Calculated properties

When V$_3$S$_5$ (space group C2/m) is calculated with r2SCAN meta-GGA, the reflectivity at 58.4 nm (TDDFT) is 17.5 %, the reflectivity at 30.4 nm (TDDFT) is 0.08 %, the 1/α at 58.4 nm (TDDFT) is 11.0 nm and the 1/α at 30.4 nm (TDDFT) is 84.5 nm.

When the (116) surface plane of NaVN$_2$ (space group I-42d) is calculated with r2SCAN meta-GGA (remark: may be polar), the surface energy is 1.57 J/m².

We ran r2SCAN meta-GGA on the (10-10) surface of Sc5Ge3 (space group P63/mcm) and found that its surface energy is 1.59 J/m².

When CuPdO$_2$ (space group Pmmm) is calculated with HSE06 hybrid DFT, the net magnetic moment μ is 0.00 μB/atom.

When SrLa$_2$O$_4$ (space group Pnma) is calculated with HSE06 hybrid DFT, the calculated band gap is 4.71 eV.

We ran Boltzmann equation in r²SCAN on Li3Lu6Ag3Mg20S32 (space group R32) (temperature: 300) and found that its κ$_l$,avg at T = 300 K (r²SCAN) is 1.37 W/(m K), its lattice thermal conductivity along the least conductive direction at 300 K (BTE, r2SCAN) is 1.29 W/(m K), its anisotropy factor κ$_{lat}$(max)/κ$_{lat}$(min) at T = 300 K from the BTE with the r2SCAN meta-GGA is 1.18 and its mean fractional phonon linewidth ⟨Γ/ω⟩ at T = 300 K from r²SCAN is 4.9 %.

We ran HSE06, of the electrons alone, at long wavelengths on BaZnBe$_2$(BO$_3$)$_2$F$_2$ (space group P-3) and found that its linear birefringence is 0.059 and its refractive index (RI) is 1.672.

When Ba$_3$Pd$_2$S (space group P6$_3$/mmc) is calculated with r2SCAN meta-GGA, the ρ is 5.40 g cm⁻³, the energy above the convex hull of competing phases is 105 meV per atom and the atomization energy per atom is 3.97 eV per atom.

We ran r2SCAN meta-GGA on LiAuAl$_2$ (space group Fm-3m) and found that its net magnetic moment μ is 0.00 μB/atom.

When AuSbTe (space group P-1) is calculated with HSE06 hybrid DFT, the calculated band gap is 0.00 eV.

In experiments on CuI (F-43m), the volume is 29.08 Å³/atom (diffraction). We ran HSEsol on marshite (CuI) and found that its average volume per atom is 26.9 A^3/atom.

When ε-Bi$_2$O$_3$ is calculated with r2SCAN meta-GGA, the net magnetic moment μ is 0.00 μB/atom.

When MgWO$_4$ (space group P-43m) is calculated with r²SCAN+U, the shear modulus of elasticity is 33 GPa and the E is 91 GPa.

When NaFeS$_2$ (space group I-42d) is calculated with r2SCAN meta-GGA, the ρ is 2.60 g cm⁻³ and the atomization energy per atom is 3.82 eV per atom.

When the (112) surface of Ac2Te3S2 (space group C2) is calculated with r2SCAN meta-GGA (remark: may be polar), the surface energy is 0.41 J/m².

We ran r2SCAN meta-GGA on Cs$_8$ZnIn$_{10}$ (space group P4/nnc) and found that its ρ is 4.26 g cm⁻³, its energy above the convex hull of competing phases is -2 meV per atom and its atomization energy per atom is 1.90 eV per atom.

When La3Al5O12 (space group Ia-3d) (temperature: 600) is calculated with Boltzmann equation in PET-MAD, on a structure that the potential relaxed and DFT didn't, the coherence fraction κ$_C$/κ$_L$ at 600 K (MLIP, BTE) is 27.24 %, the four-phonon scattering rate normalized to the total rate for heat-carrying phonons at 600 K (BTE with MLP force constants) is 4.6 %, the phonon MFP at 50% of cumulative κ$_L$ at 600 K from the Boltzmann transport equation with an MLIP is 73.5 nm, the lattice thermal conductivity κ$_a$ at 600 K (Boltzmann transport, ML potential) is 4.12 W/(m K), the bb component of the lattice thermal conductivity tensor at 600 K (BTE with MLIP force constants) is 4.12 W/(m K) and the κ$_L$,c(600 K) from MLIP + phonon BTE is 4.12 W/(m K).

We ran rev-vdW-DF2 on Ca7Bi3O2 (space group Cmmm) and found that its ρ is 5.31 g cm⁻³, its energy above the convex hull of competing phases is 92 meV per atom and its total DOS at the Fermi energy is 0.33 per eV per atom.

We ran r2SCAN meta-GGA on RbSrFe$_4$P$_4$ (space group P4/mmm) and found that its ΔE$_f$ is -0.62 eV per atom.

We ran r2SCAN meta-GGA on Zn2Sb3As (space group P41) and found that its ΔE$_f$ is -0.10 eV per atom.

We ran r2SCAN meta-GGA on Y$_3$Ru$_3$Ga (space group Cmcm) and found that its shear modulus of elasticity is 37 GPa and its E is 99 GPa.

We ran r2SCAN meta-GGA on Tc$_5$Si$_3$ (space group Pbam) and found that its ΔE$_f$ is -0.27 eV per atom.

When Ag$_3$O (space group P-31m) is calculated with r²SCAN+rVV10, the hyperbolic window width ΔE is 0.00 eV, the C* is 5, the CIELAB lightness is 69, the a* is 0.00, the CIELAB b* is -5 and the minimum plasma frequency over polarization directions is 1.73 eV.

When KSiB$_3$ (space group R-3m) is calculated with r²SCAN+rVV10, the shear modulus of elasticity is 89 GPa and the E is 208 GPa.